Experiment gives Co2MnGa (Fm-3m) a highest zone-centre phonon of 260 cm⁻¹ (film, room-temperature infrared reflectance and transmittance). DFT-PBEsol predicts that Heusler Co$_{2}$MnGa (+4.5% strain along [111], no Poisson relaxation) (remark: without LO-TO splitting) has a top zone-centre optical mode of 261 cm^-1.
DFT-PBEsol gives InGa4As5 [I-4m2] a K$_{0}$ of 66 GPa.
DFT (r2SCAN) gives IrPt$_{2}$Al$_{2}$ [P$\bar{3}$m1] (P = 5 GPa) (remark: without LO-TO splitting) a top zone-centre optical mode of 375 cm^-1.
HSE12 predicts that La$_{3}$FeRu$_{2}$Co$_{6}$ [C2/m] has a total magnetic moment per atom of 1.13 μ_B/atom.
hybrid DFT (HSE06) predicts that ZnIn$_{3}$BiTe$_{4}$ [P1] has a calculated bandgap of 1.22 eV.
r²SCAN-L predicts that V$_{7}$Ru [Im$\bar{3}$m] has a near-Fermi-level density of states (DOS, window half-width ≈ 0.2 eV) of 1.450 states/eV per atom.
Experiment gives ReSi (P213) a = 4.775 Å (FeSi type) and a density of 13.07 g/cm³ (FeSi type). DFT (r2SCAN) predicts that B20 ReSi has an a-axis lattice constant of 4.769 angstrom, a D$_{calc}$ of 13.12 g/cm³ and a mean nearest-neighbour (NN) spacing of 2.393 angstrom.
DFT (LDA) predicts that InGeTe$_{2}$ [R$\bar{3}$m] (+1% strain along [1$\bar{1}$00], no Poisson relaxation) has a lowest zone-centre optic mode frequency (negative when imaginary) of 50.50 cm^-1.
DFT (r2SCAN) gives RuRh$_{4}$Co$_{5}$ [P4/mmm] a near-Fermi-level density of states (DOS, window half-width ≈ 0.2 eV) of 0.660 states/eV per atom, a spin polarization near the Fermi level of -69.45 % and a largest on-site spin moment of 2.336 Bohr magnetons.
r²SCAN+D3(BJ) gives CsRb$_{2}$InI$_{6}$ [R3] (in the CsRb$_{2}$YI$_{6}$ lattice) a mean electronic dielectric constant ε$_{∞}$ of 2.979 and a direction-averaged n(0) of 1.726.
DFT (LDA) gives InTi$_{5}$ [P$\bar{6}$m2] (P = 10 GPa) an average volume per atom of 15.9 Å3/atom.
r²SCAN+SOC predicts that Ga$_{2}$Al$_{2}$N$_{3}$As [Pmm2] has a calculated bandgap of 0.00 eV.